Simulation summary

formula, symmetry, system, functional, remark, result, observed
ordered Hg₀.₅Zn₀.₅Te, No. 156, +1.5% [0001] uniaxial strain, PET-OMat-S (machine-learned potential), -, lowest optical phonon at the zone centre (negative if imaginary) 29.38 cm⁻¹, -
GaAl₂N₃, No. 8, ordered Cm structure with 50% unlike-atom pairs, PBE, -, volume 11 Å³ per atom, -
ordered Sc₀.₅In₀.₅N, No. 123, -, PBEsol, -, shear modulus (Hill average) 120.8 GPa; Young's modulus (Hill average) 300.1 GPa; elastic constant C11 381.6 GPa; elastic constant C12 83.43 GPa; elastic constant C13 127.1 GPa, -
Mn2CoNi, Pmmm, +0.75% biaxial strain in the (100) plane, WC, -, theoretical band gap 0.0 eV, -
ordered Hf₀.₂₅Zr₀.₅Ti₀.₂₅O₂, No. 35, (001) plane strained biaxially by +2.4%, PBE, -, volume 13 Å³ per atom, -
KAgSeO6, P312, at 12 GPa, HSE06, -, theoretical band gap 2.2 eV, -
KLuTi2O6, Amm2, -, PBEsol+U, -, hole mass (harmonic mean over directions) 1.411 m_e, -
Co₄SO₇, No. 119, -, PBE+U, -, lattice constant a 5.804 Å; lattice constant c 8.174 Å, -
ZnTe, No. 186, +1% [0001] uniaxial strain, Stillinger-Weber (force field), -, volume 28 Å³ per atom, unstrained ZnTe (F-43m): volume 28.22 Å³/atom (diffraction)
PbGe2Te3, P-3m1, -, PBE, -, lattice constant a 4.353 Å; lattice constant c 10.83 Å; density 6.868 g/cm³; mean distance to the nearest neighbour 3.056 Å; shortest distance from Ge to its first shell of neighbours 3.015 Å; longest distance from Ge to its first shell of neighbours 3.025 Å, -
LaBiAl2O6, P4/mmm, -, PBE, -, density 7.494 g/cm³; mean distance to the nearest neighbour 2.058 Å; lattice constant a 3.808 Å; lattice constant c 7.605 Å; mean distance from the Bi site to its 12 nearest neighbours 2.693 Å, -
YbNb₂O₆, No. 123, -, LAK, doubtful, hole mass (harmonic mean over directions) 1.674 m_e, -
GeWO5, Amm2, -, PBEsol, -, density 6.446 g/cm³; mean distance to the nearest neighbour 1.857 Å; lattice constant a 3.694 Å; lattice constant b 3.731 Å; lattice constant c 12.58 Å; mean distance from the Ge site to its 5 nearest neighbours 1.891 Å, -
InSb, Pmmn, -, PBE, -, density 6.808 g/cm³; mean distance to the nearest neighbour 3.064 Å; lattice constant a 4.317 Å; lattice constant b 6.084 Å; lattice constant c 4.394 Å; mean distance from the In site to its 6 nearest neighbours 3.081 Å, "InSb (cubic, F-43m): density 5.775 g/cm³ (300 K)"
TaNb₄CrN₆, No. 156, -, MS2, -, density of states within about 0.4 eV of the Fermi level 0.284 states/eV per atom, -
Ni, -, -, PBEsol, -, bulk modulus 227 GPa, bulk modulus 187.6 GPa (0 K)